DFT results

PBEsol predicts that BaNbO₃ (Pm3̄m) (cell parameters taken from EuNbO₃) has an average nearest-neighbor distance of 2.168 angstrom and a mean bond length between the Ba site and its 12 nearest neighbours of 2.832 angstrom.

PBE+U gives Al₉GdNi₃ (R32) an atomic volume of 16 Å³/atom. When it is measured, the volume is 16.26 Å³/atom (diffraction).

r2SCAN gives alpha-germanium(II) telluride a formation enthalpy of 0.0 eV per atom. In the lab, it shows a formation enthalpy of -0.174 eV/atom.

PET-OMat-S (machine-learned potential) predicts that AlCeCu₃Ga (P2/m) has a formation enthalpy of -0.4 eV per atom.

SCAN gives Hf₂Si₆Ti (C222) (remark: doubtful: it includes the strain energy of another functional's geometry) a formation enthalpy of -0.4 eV per atom.

PBE gives TiB (titanium monoboride) (Pnma) an atomic volume of 11 Å³/atom. In experiments on it, the volume is 10.67 Å³/atom (diffraction).

PBE gives Cr₃NTi (R3̄m) a largest local spin magnetic moment μ_spin of 0.867 Bohr magnetons.

PBE predicts that Cu₇NaO₄ (C2/m) ([010], [001] shear strain component = +4.5%) has an average nearest-neighbor distance of 1.886 angstrom, a smallest first-neighbour distance of copper of 1.832 angstrom and a distance from Cu to its farthest first-shell neighbor of 1.886 angstrom.

PBEsol gives CdGa₂S₄ (cadmium gallium sulfide) (Fd3̄m) ([001] axis strained uniaxially by -2.4%) an atomic volume of 20 Å³/atom. In experiments on unstrained CdGa2S4 (I-4), the volume is 22.37 Å³/atom (diffraction).

r2SCAN gives Ba₂NbO₆Sc (Pmm2) (under biaxial strain of +1.2% in the (010) plane) a calculated direct band gap of 1.852 eV.

PBEsol predicts that half-Heusler GePtTi (F4̄3m) ([001] axis strained uniaxially by +1.6%) (remark: without LO-TO splitting) has a highest Γ-point phonon frequency of 249 cm^-1.

r2SCAN gives tetragonal potassium metaniobate ([110] axis strained uniaxially by -2.25%) (remark: doubtful: two programs disagree under PBEsol) a harmonic average of the effective mass of holes over crystal directions of 1.488 mₑ.

PET-OMAD-S+D3(BJ) (machine-learned potential) predicts that trigonal Te (P3121) (remark: doubtful: this method may have relaxed the cell to another structure than the given one) has an atomic volume of 30 Å³/atom. In experiments on it, the volume is 34.00 Å³/atom (diffraction).

LDA predicts that K₂TiCl₆ (potassium hexachlorotitanate(IV)) (P2₁/c) (remark: doubtful) has a harmonic average of the effective mass of holes over crystal directions of 0.898 mₑ.

LDA gives PbFCl-type BaBrF ([110] axis strained uniaxially by +2.4%) a calculated Eg of 4.6 eV. As measured, unstrained BaBrF (P4/nmm) has a band gap of 8.3 eV (excitation spectrum threshold).

PBE+U predicts that Eu₃Ge₂Si₃ (P6̄2c) has an a-axis lattice constant of 7.221 angstrom and a lattice parameter c of 8.924 angstrom.